Pt4Bi3SbSe4 (Cm) was studied in BEEF-vdW (remark: doubtful: the average over energy may be far from the value at the Fermi level itself, and can even change the other way), where its electronic density of states near the Fermi level (within about 0.4 eV) equals 0.439 states/eV per atom.
The (001) face of CaLiSb (Pnma) (film 8.2 angstroms in thickness) was studied in HSE12, where its spectral absorptance of the suspended film at a wavelength of 589 nm equals 5.471 % and its spectral absorptance of the suspended film at a wavelength of 193 nm equals 11.24 %.
ordered Sn0.2Si0.8 (Imm2) was studied in HSE06, where its computed largest gap near EF equals 0.535 eV and its computed E_gap (HOMO-LUMO) equals 0.535 eV.
The neutral Sn_Ag defect in Sn2Ag (I4/mmm) (Ag-rich case, periodic cell with 27 atoms) was studied in BEEF-vdW (remark: doubtful: it includes the strain energy of another functional's geometry), where its defect formation energy equals 0.3 eV.
Within SCAN, L10 PtCo is found to have an electronic density of states near the Fermi level (within about 0.4 eV) of 0.813 states/eV per atom, a spin polarization near EF of -61.76 % and a largest local magnetic moment (spin contribution) of 2.195 μB. Experimentally, PtCo (P4/mmm) has an ordered moment of 1.7 μB (for Co, on a powder).
Bi substituting for S (site 5 of 6) in HgZn5S6 (P3m1) (1 in 24) was studied in HSE06 (remark: doubtful), where its total spin moment per cell equals 0.000 μB and its largest local magnetic moment (spin contribution) equals 0.000 μB.
Within PBEsol, K4Na2PBi (Amm2) (remark: doubtful: the gap is so narrow that the bands may be crossed or inverted) is found to have a computed E_gap of 0.0 eV.
The As_Bi defect (site 2 of 2) in V2Bi4O11 (P-1) (1 out of 8) was studied in SG4, where its computed largest gap near EF equals 2.317 eV and its computed E_gap (HOMO-LUMO) equals 2.317 eV.
Within PBEsol, the (100) face of ScSrP (P4/nmm) (film 4.2 angstroms in thickness) is found to have a workfunction of 3.1 eV.
Within AM05, Hg2Cd2Se3Te (P1) is found to have a computed E_gap (HOMO-LUMO) of 0.000 eV.
Within BEEF-vdW, the (11-20) surface of VCo2NiSi5 (P3m1) (3.8 Å film) is found to have a computed E_gap of 0.0 eV.
The neutral H_i defect in ordered Hf0.5Zr1.5N (Cmmm) (supercell size: 24 atoms, reference: pure elements) was studied in SevenNet-l3i5 (machine-learned potential), where its defect formation energy equals -0.5 eV.